{"compound": "BaEr2NiO5", "space_group": "Immm", "observed": "ordered moment 7.9 μB (for Er, 4 K, neutron powder diffraction)", "method": "HISS", "maximum site-projected spin moment [μ_B]": 2.971}
{"compound": "TaW3S4Se4", "space_group": "Cm", "system": "Sb substituting for Se (site 1 of 4), 25% Sb", "method": "rVV10", "D(E) averaged from about 0.4 eV below to about 0.4 eV above E_F [states/eV per atom]": 0.265}
{"compound": "Ti5Pt4NiGe5", "space_group": "Cm", "system": "neutral Ti vacancy (site 1 of 5), 45-atom cell", "method": "DFT-PBEsol", "remark": "doubtful", "M_tot per cell [μ_B]": 0.217, "maximum site-projected spin moment [μ_B]": 0.021}
{"compound": "Ti2NbSi6", "space_group": "C222", "system": "(001) surface, 6.6 Å film", "method": "rev-vdW-DF2", "remark": "doubtful: it includes the strain energy of another functional's geometry", "surface formation energy [J m-2]": 2.24}
{"compound": "sodium cobalt nickel oxide NaCoNi2O6", "space_group": "C2/m, no. 12", "system": "(010) surface plane, d_slab = 12.5 Å", "method": "LDA+U", "electron affinity [eV]": 5.27}
{"compound": "GeS2", "space_group": "P42/nmc, no. 137", "observed": "GeS2 (amorphous): shear modulus 6.06 GPa (glass, listed for glass transition range), Young's modulus 20 GPa", "method": "r2SCAN+D3(BJ)", "G_Hill [GPa]": 15.38, "Hill-averaged Young's modulus [GPa]": 40.10, "C11 [GPa]": 155.6, "C12 [GPa]": -1.08, "C13 [GPa]": 13.11, "C33 [GPa]": 27.47}
{"compound": "WTaS2Se2", "system": "two-dimensional structure", "method": "r2SCAN+SOC", "D(E) averaged from about 0.4 eV below to about 0.4 eV above E_F [states/eV per atom]": 0.419}
{"compound": "MoSSe", "space_group": "R3m, no. 160", "method": "MS1", "conduction-band effective mass [m_0]": 0.63}
{"compound": "Ir-Rh compound Ir2Rh", "space_group": "P-3m1, no. 164", "system": "(10-10) surface plane, d_slab = 9.3 Å", "method": "DFT-r2SCAN", "surface formation energy [J m-2]": 2.92}
{"compound": "CdSiP2", "space_group": "I-42d", "system": "(110) surface, 10.0 Å film", "method": "PET-OMAD-S (machine-learned potential)", "surface formation energy [J m-2]": 0.81}
{"compound": "lanthanum nickel germanide LaNiGe3", "space_group": "I4mm, no. 107", "system": "(100) surface plane, d_slab = 8.7 Å", "method": "DFT-r2SCAN", "average nearest-neighbor distance [Å]": 2.504, "height difference between the highest and lowest nuclei in the film [Å]": 6.725, "shortest interatomic distance [Å]": 2.256}
{"compound": "AgC4N3", "space_group": "Ima2, no. 46", "method": "BEEF-vdW", "remark": "doubtful: it relaxed to a cell whose proportions differ from the given one's by over 8%", "calculated largest spacing between adjacent energy levels near the Fermi level [eV]": 3.606, "calculated E_LUMO − E_HOMO [eV]": 3.606}
{"compound": "Nb-W-Mo compound Nb3W2Mo", "space_group": "P4mm, no. 99", "system": "(110) surface plane, d_slab = 4.5 Å", "method": "DFT-HSE06", "calculated bandgap energy [eV]": 0.00}
{"compound": "Sr2AlGeAs", "space_group": "P21/m", "system": "(010) surface, 12.8 Å film", "method": "DFT-HSE06", "ionization potential [eV]": 3.46}
{"compound": "InTi4N2S", "space_group": "Amm2, no. 38", "method": "DFT-r2SCAN", "lattice parameter a [Å]": 12.48, "unit-cell parameter b [Å]": 3.130, "lattice constant c [Å]": 5.429, "mass density [g/cm3]": 5.739, "average nearest-neighbor distance [Å]": 2.258, "mean interatomic distance between sulfur and its 6 nearest neighbouring atoms [Å]": 2.472}
{"compound": "Nb-Ir compound NbIr3", "space_group": "Pm-3m, no. 221", "method": "vdW-DF-cx", "D(E) averaged from about 0.4 eV below to about 0.4 eV above E_F [states/eV per atom]": 0.460}
{"compound": "Zr-Zn-Sn compound Zr5ZnSn3", "space_group": "P63/mcm, no. 193", "system": "Au_Zn center, 1-in-4 replacement", "method": "MACE-MPA-0 (machine-learned potential)", "substitutional energy [eV]": -0.10}
{"compound": "Au-Ag-In compound Au6Ag2In", "space_group": "C2/m, no. 12", "system": "(001) surface plane, d_slab = 8.2 Å", "method": "DFT-HSE06", "calculated bandgap energy [eV]": 0.00}
{"compound": "Ba2UCu2S5", "space_group": "C2/m", "system": "neutral Cu vacancy, 30-atom cell", "method": "DFT-HSE06", "remark": "doubtful", "calculated largest spacing between adjacent energy levels near the Fermi level [eV]": 0.510}
{"compound": "ordered Sn0.5Ge0.5", "space_group": "Cm, no. 8", "system": "neutral Vac_Sn center (next to 3 Ge and 1 Sn), in the germanium-rich limit, using a cell of 36 atoms", "method": "BEEF-vdW", "remark": "doubtful: it includes the strain energy of another functional's geometry", "E_form [eV]": 0.99}
{"compound": "L12 Co3Ti(311) surface", "system": "d_slab = 6.4 Å", "method": "r2SCAN+rVV10", "remark": "doubtful: it includes the strain energy of another functional's geometry", "surface formation energy [J m-2]": 2.89}
{"compound": "rubidium scandium sulfide RbScS2", "space_group": "R-3m, no. 166", "system": "(11-20) surface plane, d_slab = 7.6 Å", "method": "DFT (LDA)", "electron affinity [eV]": 2.76}
{"compound": "stannite HgCu2GeS4", "space_group": "I-42m, no. 121", "system": "P_Hg center, 1-in-4 replacement", "method": "r2SCAN+D3(BJ)", "substitutional energy [eV]": 2.09}
{"compound": "Cu-Al compound Cu5Al4", "space_group": "I4/mmm, no. 139", "system": "(110) surface plane, d_slab = 11.1 Å", "method": "DFT-PBEsol", "D(E) averaged from about 0.2 eV below to about 0.2 eV above E_F [states/eV per atom]": 0.416}
{"compound": "tin sulfide SnS2", "space_group": "I41/amd, no. 141", "system": "Pd_Sn center, 1-in-8 replacement", "method": "DFT-r2SCAN", "substitutional energy [eV]": 0.63}
{"compound": "hafnium titanium tungsten carbide Hf3Ti2W3C4", "space_group": "P3m1, no. 156", "system": "neutral Ti_W center (site 1 of 3), 48-atom simulation cell, with respect to the elemental phases", "method": "MACE-MPA-0 (machine-learned potential)", "E_form [eV]": -1.43}
{"compound": "B4P2AsSb", "space_group": "Pmm2, no. 25", "system": "Ge_B center (next to 2 P and 2 Sb), 1-in-16 replacement", "method": "DFT-r2SCAN", "lattice parameter a [Å]": 3.393, "unit-cell parameter b [Å]": 6.862, "lattice constant c [Å]": 4.836, "avg. dopant–NN distance (4 neighbors) [Å]": 2.370, "change in average atomic volume [%]": 3.425}
{"compound": "ordered Cs0.5K0.5CdP(11-20) surface", "space_group": "P-3m1, no. 164", "system": "d_slab = 8.8 Å", "method": "DFT-HSE06", "average nearest-neighbor distance [Å]": 2.776, "height difference between the highest and lowest nuclei in the film [Å]": 8.013, "shortest interatomic distance [Å]": 2.396}
{"compound": "InAsF6", "space_group": "R-3", "system": "(11-20) surface, 15.2 Å film", "method": "DFT (LDA)", "remark": "doubtful: it includes the strain energy of another functional's geometry", "surface formation energy [J m-2]": 0.13}
{"compound": "Ti-Ru-Sn compound Ti4Ru5Sn", "space_group": "P4/mmm, no. 123", "system": "(110) surface plane, d_slab = 8.7 Å", "method": "DFT-r2SCAN", "work function [eV]": 4.52}
{"compound": "Ti-Al compound Ti8Al3", "space_group": "C2/m, no. 12", "method": "DFT-PBEsol", "D(E) averaged from about 0.4 eV below to about 0.4 eV above E_F [states/eV per atom]": 1.071}
{"compound": "Ir-Ni-Ga compound Ir2NiGa", "space_group": "Fm-3m, no. 225", "system": "Pt_Ir center, 1-in-16 replacement", "method": "r2SCAN+rVV10", "substitutional energy [eV]": -0.24}